DFT results

compound & symmetry & case & functional & result & observed \\
\hline
BeZn4S3Te2 & R3m & Ag substituting for Zn (site 3 of 4), 6.25% Ag & r2SCAN & length of lattice vector a 3.934 Å; lattice constant c 49.28 Å; mean dopant–neighbour distance over the 4 closest atoms 2.622 Å; change in cell volume per atom -0.028 % & - \\
wurtzite gallium(III) phosphide & No. 186 & - & r2SCAN & length of lattice vector a 3.841 Å; lattice constant c 6.336 Å & GaP (P63mc): a = 3.839, c = 6.34 Å (nanostructure, powder X-ray diffraction) \\
Al3Ga2N5 & No. 119 & tin dopant on an aluminum site (site 1 of 2), 1 of 15 replaced & r2SCAN & length of lattice vector a 3.152 Å; lattice constant c 22.21 Å; mean dopant–neighbour distance over the 4 closest atoms 2.099 Å; change in cell volume per atom 2.147 % & - \\
TaVO4 & No. 14 & - & HSE06 & length of lattice vector a 5.578 Å; unit-cell parameter b 4.679 Å; lattice constant c 5.575 Å; calculated density 7.397 g/cm^3; mean nearest-neighbor separation 1.975 Å; ∠(a, c) of the conventional cell 114.1 deg & - \\
Rb2CoF4 & I4/mmm & - & r2SCAN & length of lattice vector a 4.130 Å; lattice constant c 13.62 Å; calculated density 4.371 g/cm^3; mean nearest-neighbor separation 2.256 Å; shortest nearest-neighbor distance 2.005 Å & a = 4.135, c = 13.67 Å (K2NiF4 type) \\
AuBa2Sb & No. 123 & strontium dopant on a barium site, with 12.5% strontium & r2SCAN & length of lattice vector a 5.776 Å; lattice constant c 4.176 Å; mean dopant–neighbour distance over the 8 closest atoms 3.478 Å; change in cell volume per atom -1.701 % & - \\
NiRb2Br4Cl2 & No. 139 & platinum dopant on a nickel site, 1 of 4 replaced & r2SCAN & length of lattice vector a 7.201 Å; lattice constant c 10.33 Å; mean dopant–neighbour distance over the 6 closest atoms 2.437 Å; change in cell volume per atom 1.481 % & - \\
Ba6O5F & No. 12 & nitrogen dopant on an oxygen site (site 3 of 3), 1 of 15 replaced & r2SCAN & length of lattice vector a 6.806 Å; unit-cell parameter b 11.79 Å; lattice constant c 6.804 Å; mean dopant–neighbour distance over the 6 closest atoms 2.743 Å; change in cell volume per atom 0.977 % & - \\
AsNbO4 & No. 2 & - & r2SCAN+D3(BJ) & length of lattice vector a 5.118 Å; unit-cell parameter b 5.119 Å; lattice constant c 6.770 Å & - \\
Pb3CoZr5 & No. 193 & nickel dopant on a cobalt site, 1 of 4 replaced & PBEsol & length of lattice vector a 8.689 Å; lattice constant c 5.824 Å; mean dopant–neighbour distance over the 6 closest atoms 2.605 Å; change in cell volume per atom 0.098 % & - \\
Ga8P3As5 & Cm & - & r2SCAN & length of lattice vector a 25.88 Å; unit-cell parameter b 3.951 Å; lattice constant c 6.838 Å & - \\
CdI2-type silicon(IV) sulfide & - & - & r2SCAN+D3(BJ) & length of lattice vector a 3.275 Å; lattice constant c 5.848 Å; calculated density 2.819 g/cm^3; mean nearest-neighbor separation 2.301 Å; average distance between Si and its 6 nearest neighbours 2.301 Å & SiS2 (Ibam): density = 2020 kg/m³, or 2.02 g/cm³ (298 K) \\
MnGaGe & P4/nmm & - & r2SCAN & length of lattice vector a 4.033 Å; lattice constant c 5.882 Å & a = 3.963, c = 5.895 Å (Cu2Sb type) \\
Zn3Ag4 & No. 65 & - & r2SCAN & length of lattice vector a 4.949 Å; unit-cell parameter b 8.572 Å; lattice constant c 5.308 Å & - \\
Mg2C3 (dimagnesium tricarbide) & No. 12 & - & r2SCAN & length of lattice vector a 4.774 Å; unit-cell parameter b 4.678 Å; lattice constant c 5.009 Å & a = 4.831, b = 4.7 Å (synchrotron powder X-ray diffraction, on the paper's own axes) \\
GaCd2CuSe4 & No. 42 & - & r2SCAN & length of lattice vector a 8.261 Å; unit-cell parameter b 8.265 Å; lattice constant c 11.83 Å; calculated density 5.543 g/cm^3; mean nearest-neighbor separation 2.492 Å; average distance between Cd and its 4 nearest neighbours 2.645 Å & - \\